formula, symmetry, case, method, remark, result, experimental value
ordered Sc₀.₇₅In₀.₂₅N, C2/c, -, PBEsol, -, E_form -1.50 eV per atom, -
germanium telluride, P6₃mc, -, rev-vdW-DF2, -, total energy with respect to the NaCl-type structure 167.9 meV/atom, -
Bi-IV, Cmce, +0.75% biaxial strain in the (100) plane, PBEsol, -, lattice parameter a 11.14 Å; b-axis lattice constant 6.663 Å; length of lattice vector c 6.671 Å; mass density 11.21 g/cm³; average distance from each atom to its closest neighbor 3.309 Å; shortest Bi nearest-neighbour distance 3.255 Å, "Bi (Cmce): a = 4.53, c = 4.87 Å (film, 1 layer, 295 K, STM, on the paper's own axes); unstrained Bi (A7, R-3m): density 9.8 g/cm³ (293 K)"
Hf₃P₂S₃, P6̄2m, -, MACE-MPA-0 (machine-learned potential), without LO-TO splitting, top zone-centre optical mode 366 1/cm, -
NbTaK₂O₆, P4/mmm, -, MACE-MPA-0+D3(BJ) (machine-learned potential), -, E_form -2.77 eV per atom, -
W₂NbC₂N, P3m1, +3% biaxial strain parallel to (0001), PET-OMat-S (machine-learned potential), -, volume 11.3 Å^3/atom, -
Ti₃ScC₄, Cmmm, -1.5% biaxial strain parallel to (010), LDA, -, mean density of states in a window of roughly ±0.2 eV centred on EF 0.261 states/eV per atom, -
AlIn₄N₃Sb₂, Cm, -, PBEsol, -, mass density 6.538 g/cm³; average distance from each atom to its closest neighbor 2.224 Å; lattice parameter a 23.21 Å; b-axis lattice constant 3.277 Å; length of lattice vector c 5.279 Å; cell angle beta (conventional cell) 102.5 °, -
Cd₂SnS₃, I4/mmm, -, PBEsol, doubtful, mean density of states in a window of roughly ±0.2 eV centred on EF 0.145 states/eV per atom, -
Cr₂Na₃KF₁₂, P4̄m2, -, PBE+U, -, highest spin moment of any atom 2.000 μB, -
BaSrTi2O6, Fm-3m, "+2.4% biaxial strain in the (001) plane, other dimensions held", PBEsol, doubtful, hole effective mass mh* harmonically averaged over directions 1.179 mₑ, -
ordered In₀.₅Al₀.₅N, P3m1, "uniaxially strained by +3% along [0001], zero transverse strain", PBE0@PBE, -, theoretical bandgap energy 2.13 eV, "In0.5Al0.5N (alloy, wurtzite, P63mc): optical gap 2.56 eV (film, sputtered on sapphire, degenerate n-type 10^20-10^21 cm-3, Burstein-Moss shifted)"
AlAuNi₂Sb₂, R3m, -3.6% biaxial strain parallel to (0001), MACE-MPA-0 (machine-learned potential), -, energy relative to the unstrained structure 18.96 meV/atom; mean in-plane stress (negative in compression) -4.628 GPa, -
titanium digermanide, Immm, -, PW91, doubtful: it includes the strain energy of another functional's geometry, ΔE (vs. Fddd phase) 151.1 meV/atom, -
ordered Sn₀.₅Ge₀.₅O, P4/nmm, +3% biaxial strain parallel to (001), r²SCAN+rVV10, -, energy relative to the unstrained structure 17.56 meV/atom; mean in-plane stress (negative in compression) 6.024 GPa, -
ordered ZnS₀.₂₅Se₀.₇₅, P3m1, -, AM05, -, theoretical bandgap energy 1.52 eV, -
MoW₂Si₆, C222, uniaxial strain ∥ [001]: -1%, PBEsol, -, minimum optical phonon frequency ω_min at the Γ point (imaginary modes negative) 157.3 1/cm, -
In2CS, P3m1, "+2% biaxial strain in the (0001) plane, other dimensions held", PBE+D3(BJ), -, energy relative to the unstrained structure 9.359 meV/atom; mean in-plane stress (negative in compression) 3.387 GPa, -
AlInO₃, R32, +2% biaxial (101̄0) strain at constant perpendicular cell length, HSE06@PBE, -, theoretical bandgap energy 3.91 eV, -
AlGaB₂N₄, P3m1, at 2 GPa, PBE+D3(BJ), -, volume 9.7 Å^3/atom, -
SnMg₂GeN₄, Pc, uniaxial strain ∥ [001]: -2%, PBEsol, -, volume 12.7 Å^3/atom, -
manganese sulfide, P6₃/mmc, -, WC, doubtful, mean density of states in a window of roughly ±0.2 eV centred on EF 0.092 states/eV per atom, -
Ti₂HfBa₃O₉, P4mm, -1.2% biaxial strain parallel to (001), SevenNet-l3i5+D3(BJ) (machine-learned potential), doubtful, energy relative to the unstrained structure 3.849 meV/atom; mean in-plane stress (negative in compression) -3.627 GPa, -
TiZrGe₂S₈, Immm, -, PBE, -, volume 20.9 Å^3/atom, -
rock-salt cesium iodide, -, +3% biaxial strain parallel to (001), PBE+D3(BJ), -, energy relative to the unstrained structure 7.902 meV/atom; mean in-plane stress (negative in compression) 0.666 GPa, -
MnTe2, Pa-3, -, LAK, -, mean density of states in a window of roughly ±0.4 eV centred on EF 0.505 states/eV per atom; spin polarization around the Fermi energy 9.35 %; highest spin moment of any atom 3.909 μB, "ordered moment 5 μB (pyrite, for Mn)"
Zr₃WSeTe₇, Pm, -, optB88-vdW, -, volume 30.3 Å^3/atom, -
ordered ZnS₀.₅Se₀.₅, F4̄3m, -, PET-MAD-S 1.6 (machine-learned potential), -, energy relative to the ordered R3m structure -0.132 meV/atom, -
Nb₂HfCN₂, Imm2, -, PBEsol, -, lattice parameter a 3.136 Å; b-axis lattice constant 4.402 Å; length of lattice vector c 9.573 Å; mass density 10.16 g/cm³; average distance from each atom to its closest neighbor 2.194 Å; shortest C nearest-neighbour distance 2.178 Å, -
Zr₂ScTlO₆, Amm2, -, MACE-MPA-0 (machine-learned potential), without LO-TO splitting, top zone-centre optical mode 767 1/cm, -
CdCs₂SeSO₆, R3m, at 3 GPa, HSE06@PBE, -, theoretical lowest direct band-gap energy E_dir 5.175 eV, -
Sb₂Se₂Te, R3m, -, MS2, doubtful: it includes the strain energy of another functional's geometry, E_form -0.19 eV per atom, -